Simulation summary

formula, space group, case, theory, remark, result, experimental value
β-manganese dioxide, -, -, DFT (LDA), -, DOS within ~0.2 eV of EF 0.250 states/eV per atom; largest single-site spin moment (m_max) 2.600 Bohr magnetons, ordered moment 2.34 μB (for Mn)
beta-diplatinum silicide, -, applied [11̄00]–[112̄0] shear of +1.5%, mBEEF, -, DOS within ~0.2 eV of EF 0.202 states/eV per atom, -
Ca₂Au₅Al₂, No. 123, "+1% biaxial strain in (100), no Poisson relaxation", DFT-PBEsol, doubtful, DOS within ~0.2 eV of EF 0.424 states/eV per atom, -
Pd5Cu3, P4/mmm, +2.25% shear strain between [100] and [001], r2SCAN+SOC, -, DOS within ~0.2 eV of EF 0.917 states/eV per atom, -
Ti₂NbCo₃, No. 38, -, DFT (r2SCAN), -, DOS within ~0.2 eV of EF 0.929 states/eV per atom; degree of spin polarisation around EF -26.54 %; largest single-site spin moment (m_max) 1.609 Bohr magnetons, -
LaCoO₃ (lanthanum cobaltite), No. 74, -, WC, -, DOS within ~0.2 eV of EF 0.746 states/eV per atom; degree of spin polarisation around EF -68.89 %; largest single-site spin moment (m_max) 1.099 Bohr magnetons, -
WCrNi, No. 74, -, DFT-PBEsol, -, DOS within ~0.2 eV of EF 1.126 states/eV per atom, -
AlTa₄W₅, No. 123, -, WC, -, DOS within ~0.2 eV of EF 0.730 states/eV per atom, -
Zr₂Mo₂C₃N, No. 166, -, hybrid DFT (HSE06), -, DOS within ~0.2 eV of EF 0.206 states/eV per atom, -
GeTe (germanium telluride), No. 51, -, r2SCAN+D3(BJ), -, DOS within ~0.2 eV of EF 0.211 states/eV per atom; average vF 4.557 10⁵ m/s, -
Mo4IrCoSi2, P-4m2, -, v2-sregTM, -, DOS within ~0.2 eV of EF 0.593 states/eV per atom; degree of spin polarisation around EF 57.90 %; largest single-site spin moment (m_max) 1.166 Bohr magnetons, -
Ba₂CuP₂, No. 36, applied [100]–[001] shear of +3%, DFT (r2SCAN), -, DOS within ~0.2 eV of EF 0.586 states/eV per atom; strain-induced change in total energy 1.409 meV per atom; shear stress component 0.506 GPa, -
WCuNi₆, No. 123, -, hybrid DFT (HSE06), -, DOS within ~0.2 eV of EF 0.397 states/eV per atom, -
WCo₂Al, No. 225, -, DFT-PBEsol, -, DOS within ~0.2 eV of EF 1.095 states/eV per atom; average vF 2.177 10⁵ m/s; degree of spin polarisation around EF -47.52 %; C11 237.4 GPa; C12 246.1 GPa; C44 133.0 GPa, -
Hf3IrPdIn3, P-6, on the lattice of Ti3IrPdIn3, DFT-PBEsol, -, DOS within ~0.2 eV of EF 0.485 states/eV per atom, -
rock-salt titanium carbide, No. 225, -0.5% strain applied along the [110] axis, DFT (r2SCAN), -, DOS within ~0.2 eV of EF 0.126 states/eV per atom; strain-induced change in total energy 0.360 meV per atom; uniaxial normal stress (compression negative) -2.229 GPa, -
YPb3, Pm-3m, on the lattice of CaPb3, DFT (LDA), doubtful, DOS within ~0.2 eV of EF 0.534 states/eV per atom; average vF 5.983 10⁵ m/s, -
V₃W₃Sb₂, No. 155, -, DFT-PBEsol, -, DOS within ~0.2 eV of EF 0.647 states/eV per atom, -
SmSF, No. 129, at 4 gigapascals, DFT-PBEsol, -, DOS within ~0.2 eV of EF 2.899 states/eV per atom; degree of spin polarisation around EF 99.28 %; largest single-site spin moment (m_max) 5.102 Bohr magnetons, -
NbSiSe, P4/nmm, +1.6% biaxial strain in the (001) plane, rSCAN, -, DOS within ~0.2 eV of EF 0.403 states/eV per atom, -
Cs2RuCl5Br, I4mm, "+1.5% uniaxial strain along [100], other dimensions held", DFT (r2SCAN), -, DOS within ~0.2 eV of EF 0.556 states/eV per atom; degree of spin polarisation around EF -100 %; largest single-site spin moment (m_max) 1.509 Bohr magnetons; strain-induced change in total energy 0.216 meV per atom; uniaxial normal stress (compression negative) 0.329 GPa, -
FeCo₇, No. 123, -, DFT (r2SCAN), -, DOS within ~0.2 eV of EF 0.572 states/eV per atom; degree of spin polarisation around EF -56.39 %; largest single-site spin moment (m_max) 2.886 Bohr magnetons; relative energy E_rel (reference: Fm3̄m structure) 2.19 meV per atom, -
MnPdN2, I-42d, -1.2% uniaxial strain along [100], DFT (r2SCAN), -, DOS within ~0.2 eV of EF 0.743 states/eV per atom; strain-induced change in total energy -0.281 meV per atom; uniaxial normal stress (compression negative) -0.479 GPa, -
Co2Pt2Ni3, C2/m, -, DFT-PBEsol, -, DOS within ~0.2 eV of EF 1.058 states/eV per atom; degree of spin polarisation around EF -67.59 %; G_VRH 108.6 GPa; VRH-averaged elastic modulus E 283.8 GPa; largest single-site spin moment (m_max) 1.815 Bohr magnetons; Poisson's ratio from the Hill-averaged bulk and shear moduli 0.307, -
BaAu2Ge, P63/mmc, -, DFT-PBEsol, -, DOS within ~0.2 eV of EF 0.440 states/eV per atom, -
NbSn₂Se₆, No. 12, at the lattice parameters of NbSn₂S₆, HSE06+D3(BJ), -, DOS within ~0.2 eV of EF 0.110 states/eV per atom, -
MnTiVO₄, No. 8, "(010) biaxial strain, ε = +0.8%", DFT-PBEsol, "doubtful: the average over energy may be far from the value at the Fermi level itself, and can even change the other way", DOS within ~0.2 eV of EF 0.360 states/eV per atom, -
AuCu₂GeTe₄, No. 121, "(001) biaxial strain, ε = +2%", hybrid DFT (HSE06), -, DOS within ~0.2 eV of EF 0.444 states/eV per atom, -
CaAuZn₂Ga, No. 107, -, DFT (r2SCAN), -, DOS within ~0.2 eV of EF 0.437 states/eV per atom; G_VRH 19.88 GPa; VRH-averaged elastic modulus E 54.67 GPa; C11 90.26 GPa; C12 51.79 GPa; C13 69.65 GPa, -
GeSe, P63/mmc, "+2.4% biaxial strain in the (10-10) plane, other dimensions held", optB88-vdW, -, DOS within ~0.2 eV of EF 0.158 states/eV per atom; average vF 3.911 10⁵ m/s, -
ordered Ba₀.₅Sr₀.₅NiSn, No. 8, "(001) biaxial strain, ε = +0.75%", DFT (LDA), -, DOS within ~0.2 eV of EF 0.610 states/eV per atom, -
PbGeS₃, No. 162, -, r2SCAN+rVV10, doubtful, DOS within ~0.2 eV of EF 0.496 states/eV per atom, -